Computed values

Q: What does PBE give for a neutral Mo-on-S antisite (site 1 of 3) in TaMoS3Se (P3m1) (24-atom cell)?
A: The N(E) within ~0.4 eV of E$_{F}$ is 0.235 states/eV per atom.

Task: estimate the PET-MAD-S 1.6 (machine-learned potential) result for TaMoN2 (P-3m1).
Answer: single-crystal elastic constant C44 249.6 GPa

Q: What does optB88-vdW give for a Ni$_{3}$Ta(100) slab (Pmmn) (6.4 Å thin film) (remark: doubtful: it includes the strain energy of another functional's geometry)?
A: The surface energy σ is 2.45 J/m^2.

Task: estimate the PBE0@PBE result for a CaPbO$_{2}$(100) slab (Pmma) (4.9 Å thin film).
Answer: EA 1.05 eV

Q: What does PBE give for a neutral lattice vacancy ($\mathrm{V_{Ge}}$) (site 1 of 2) in Ge (P4$_{3}$2$_{1}$2) (simulation box of 24 atoms)?
A: The average outward displacement of the defect's nearest neighbors is 0.256 Å and the maximum atomic displacement in the host lattice is 0.769 Å.

Task: estimate the PBEsol result for Sn$_{3}$Te$_{2}$ (P2$_{1}$/m).
Answer: N(E) within ~0.2 eV of E$_{F}$ 0.360 states/eV per atom

Task: estimate the PBEsol result for a TiZrSi$_{2}$(010) slab (Pmn2$_{1}$) (6.8 Å thin film).
Answer: N(E) within ~0.2 eV of E$_{F}$ 0.543 states/eV per atom

Q: What does PBEsol+D3 give for a neutral N-site vacancy ($\mathrm{V_{N}}$) (next to 3 Ge and 1 Mg) in MgGeN$_{2}$ (R3m) (28-atom cell, μ$_{i}$ = μ$_{i}$(pure element)) (remark: doubtful: it includes the strain energy of another functional's geometry)?
A: The E$_{f}$ is 2.81 eV.

Task: estimate the rev-vdW-DF2 result for Sn$_{2}$MoNbS$_{5}$Se$_{3}$ (Cm).
Answer: formation energy from the elements -0.58 eV/atom

Q: What does PET-OMAD-S (machine-learned potential) give for an Al$_{3}$As$_{2}$Bi(100) slab (I$\bar{4}$m2) (8.3 Å thin film)?
A: The surface energy σ is 0.58 J/m^2.

Q: What does PBEsol give for a TaN(10$\bar{1}$0) slab (P6$_{3}$/mmc) (5.0 Å thin film)?
A: The electron work function is 4.51 eV.
In the lab, TaN (phase not stated) shows a work function of 4.3 eV (film, approximate, gate metal).

Task: estimate the r²SCAN result for Si$_{2}$SbAs$_{3}$O$_{14}$ (P3) (remark: doubtful).
Answer: formation energy from the elements -1.71 eV/atom

Task: estimate the PBEsol result for the (100) surface of Ti2Ni2GeSi (Pmn21) (3.7 Å film).
Answer: surface energy σ 2.26 J/m^2

Q: What does PBE give for W substituting for Mo (next to 4 Mo and 8 Ru) in Mo3Ru5 (Pmm2) (under +3% of biaxial strain in the (001) plane ({10-10} on the underlying hexagonal axes), 1 in 12)?
A: The N(E) within ~0.4 eV of E$_{F}$ is 1.008 states/eV per atom.

Q: What does rev-vdW-DF2 give for PtTiSe$_{4}$ (P$\bar{3}$m1)?
A: The N(E) within ~0.4 eV of E$_{F}$ is 0.312 states/eV per atom.

Q: What does LDA give for an As-for-Ge substitution ($\mathrm{As_{Ge}}$) in Si$_{2}$CGe (P$\bar{4}$m2) (1 out of 8)?
A: The N(E) within ~0.4 eV of E$_{F}$ is 0.160 states/eV per atom.

Task: estimate the LDA result for Ir$_{2}$CdMgSr$_{6}$O$_{12}$ (R32).
Answer: average volume per atom 13.2 Å³/atom

Task: estimate the HSE03 result for GaS (P6$_{3}$mc).
Answer: calculated max. energy gap near E$_{F}$ 2.075 eV and calculated energy separation between the highest filled and lowest empty states 2.075 eV
Experiment gives GaS (phase not stated) a band gap of 2.5 eV (indirect, bulk).

Task: estimate the r²SCAN result for the (010) surface of Ru2Pt (Immm) (7.6 Å film).
Answer: surface energy σ 3.07 J/m^2

Task: estimate the PBE result for an AlLiO$_{2}$(001) slab (P4$_{1}$2$_{1}$2) (4.7 Å thin film).
Answer: EA 2.55 eV

Q: What does PBEsol give for In5GaSb5As (Cm)?
A: The mixing energy relative to In$_{5}$GaAs$_{6}$ and In$_{5}$GaSb$_{6}$ in the Cm structure is 18.96 meV atom⁻¹.

Task: estimate the r²SCAN result for an Ag$_{2}$Mo$_{3}$(100) slab (C2/m) (20.4 Å thin film).
Answer: average nearest-neighbor distance ⟨d$_{NN}$⟩ 2.558 Å, film thickness t from the outermost nuclear positions 18.31 Å and minimum interatomic distance 2.379 Å

Task: estimate the optB88-vdW result for a Ga$_{3}$In$_{2}$As$_{5}$(11$\bar{2}$0) slab (R3m) (8.3 Å thin film).
Answer: EA 3.93 eV

Q: What does LDA give for an isolated sheet of MoSTe (R3m) (1L) (remark: doubtful)?
A: The EA is 3.53 eV.

Q: What does rSCAN give for PbSiC$_{2}$ (P3m1)?
A: The calculated energy band gap is 0.82 eV.

Task: estimate the PBEsol result for the (010) surface of InSc2BN4 (Cm) (6.9 Å film) (remark: doubtful: the cells may differ in a second way, such as a distortion that only some of them made, so their differences needn't come from the stated change).
Answer: calculated energy band gap 1.48 eV

Q: What does PBEsol give for a NiPtSi$_{2}$(100) slab (Pmn2$_{1}$) (5.2 Å thin film)?
A: The average nearest-neighbor distance ⟨d$_{NN}$⟩ is 2.288 Å, the film thickness t from the outermost nuclear positions is 3.388 Å and the minimum interatomic distance is 2.230 Å.

Q: What does r²SCAN give for Al$_{4}$GaSb$_{5}$ (Imm2)?
A: The calculated E$_{g}$ (direct) is 1.520 eV.
Experiment gives Al0.8Ga0.2Sb (alloy, F-43m) a band gap of 1.49 eV (300 K, cast ingot, p-type 8.6e17 to 2.8e18 cm-3, optical).

Q: What does r2SCAN+D3(BJ) give for a sheet of Sn2SSe3 (Pc) (1 layer) (remark: doubtful)?
A: The ionization potential (IP) is 6.40 eV.

Q: What does LDA give for an Au(111) slab (21.6 Å thin film)?
A: The electron work function is 5.60 eV.
When the (111) surface of Au (Fm-3m) is measured, the work function is 5.31 eV ((111) face).

Task: estimate the MS2 result for Be$_{2}$Na$_{2}$RbCsF$_{8}$ (P3).
Answer: calculated energy band gap 6.76 eV

Task: estimate the PET-OMat-S (machine-learned potential) result for a Ga-for-Al substitution ($\mathrm{Ga_{Al}}$) in Cr3Si-type AlMo$_{3}$ (1 out of 8).
Answer: substitution energy E$_{sub}$ 0.24 eV